Calculated properties

Formula & Symmetry & System & Theory & Remark & Result & experimental value \\
\hline
intermetallic Ti$_{2}$PdCu$_{2}$ & P4/nmm, No. 129 & (110) face, d$_{slab}$ = 9.0 Å & r2SCAN+SOC & - & average DOS within approximately ±0.2 eV of the Fermi level 0.649 states/eV per atom & - \\
ordered Ba$_{0.5}$Ca$_{0.5}$NiSi & P4mm, No. 99 & Lu substitutional on Ba (LuBa), sublattice concentration 1/4 & rev-vdW-DF2 & doubtful: it includes the strain energy of another functional's geometry & substitution energy -0.26 eV & - \\
iron nickel germanide Fe$_{5}$Ni$_{6}$Ge & Immm, No. 71 & (001) face, d$_{slab}$ = 15.7 Å & r²SCAN & doubtful & spin polarisation near the Fermi level -52.74 % & - \\
vanadium selenide V$_{2}$Se$_{3}$ & P-1, No. 2 & (001) face, d$_{slab}$ = 7.8 Å & GGA-PBEsol & not the ground state & surface energy γ 0.48 J m⁻² & - \\
La$_{2}$AsSe & P4/mmm, No. 123 & neutral interstitial Se (Se$_\text{i}$), periodic cell with 32 atoms & r²SCAN & - & max. displacement of host atoms 0.333 Å & - \\
cubic MgO$_{2}$ & - & Se substitutional on O (SeO), sublattice concentration 1/32 & DSH & - & computed widest DOS gap near the Fermi level E$_{F}$ 6.840 eV; computed gap between the highest occupied and lowest unoccupied levels 6.840 eV & MgO2 (Pa-3): optical gap = 4.41 eV (nanostructure, UV-Vis absorption) \\
ordered Ba$_{0.2}$Sr$_{0.8}$O & C2/m, No. 12 & - & HSE & - & volume 17.9 Å^3/atom & - \\
ordered Ta$_{1.5}$Nb$_{0.5}$Mn & - & thin (110)-oriented layer, thickness ≈ 9 Å, indexed as {110} in the underlying cubic cell & GGA-PBEsol & - & computed VBM–CBM gap 0.00 eV & - \\
HfTeSCl$_{2}$ & Cm, No. 8 & - & rev-vdW-DF2 & - & E$_{onset}$ (α = 10 μm⁻¹) 1.629 eV; reflectivity at 589 nm 26.79 %; real refractive index (589 nm) 2.971; 589 nm extinction coefficient 0.682; real refractive index (193 nm) 2.075; 193 nm extinction coefficient 1.322 & - \\
Co5Pt2Ni & R3m & - & EAM (force field) & - & elastic stiffness constant C$_{44}$ 58.40 GPa; Hill-averaged Poisson ratio 0.358 & - \\
intermetallic Ba$_{2}$AuCu & R3m, No. 160 & - & HSE & - & computed VBM–CBM gap 0.00 eV & - \\
ZrNH & P4/nmm & - & r²SCAN & - & 50th-percentile optical transition energy 5.596 eV & - \\
YZrZn2 & P4/mmm & (110) surface, 9.6 Å film & HSE & doubtful: it includes the strain energy of another functional's geometry & surface energy γ 1.34 J m⁻² & - \\
ordered Cd$_{0.25}$Mg$_{0.125}$Zn$_{0.625}$Te & Cm, No. 8 & - & DFT-LDA & doubtful: it includes the strain energy of another functional's geometry & enthalpy of mixing ΔH$_{mix}$ from the Pmm2 end members CdZn$_{3}$Te$_{4}$ and CdMg$_{3}$Te$_{4}$ 5.148 meV per atom & - \\
intermetallic Au$_{3}$CuSn$_{4}$ & P-3m1, No. 164 & neutral Au-site vacancy (VAu) (site 2 of 4), 48-atom supercell, elemental reference states & r²SCAN & - & formation energy E$_{f}$ 0.50 eV & - \\
ordered WS$_{1.5}$Te$_{0.5}$ & C2/m, No. 12 & two-dimensional structure, 1-layer slab & rev-vdW-DF2 & - & orientationally averaged effective hole mass (harmonic average) 0.522 m_e & - \\
Ge$_{2}$Sb$_{2}$SeTe$_{4}$ & Cm, No. 8 & (010) face, d$_{slab}$ = 5.9 Å & DFT-LDA & - & CBM depth below vacuum 3.93 eV & - \\
intermetallic PtAu$_{2}$Cu$_{4}$ & I4/mmm, No. 139 & neutral interstitial Cu (Cu$_\text{i}$), periodic cell with 28 atoms & r2SCAN+SOC & - & average DOS within approximately ±0.4 eV of the Fermi level 0.317 states/eV per atom & - \\
CsCdBrCl$_{2}$ & P4/mmm, No. 123 & - & LAK & - & average electron effective mass 0.26 m_e & - \\
hafnium titanium molybdenum silicide Hf$_{2}$TiMoSi$_{2}$ & P2$_{1}$/m, No. 11 & - & GGA-PBEsol & - & θ$_{D}$ from elastic constants 422.4 K & - \\
intermetallic Co$_{2}$Pd$_{2}$Ni$_{5}$ & - & thin (100)-oriented layer, thickness ≈ 10 Å, indices referred to the ordered cell & GGA-PBEsol & - & net magnetic moment μ 0.88 μB per atom & - \\
intermetallic WPt$_{3}$ & Pmmn, No. 59 & - & HSE & - & computed VBM–CBM gap 0.00 eV & - \\
TiNbCAs & P-6m2, No. 187 & - & PET-MAD-S 1.6 (machine-learned potential) & - & bulk modulus B$_{0}$ 180 GPa & - \\
intermetallic Co$_{6}$AgCu$_{7}$ & Amm2, No. 38 & Al substitutional on Co (AlCo) (site 6 of 6), with 8.33% aluminum & GGA-PBEsol & - & a 4.110 Å; unit-cell parameter b 2.520 Å; cell parameter along the c axis 30.93 Å; average of the 12 shortest interatomic distances from the doping site 2.518 Å; change in average atomic volume 0.792 % & - \\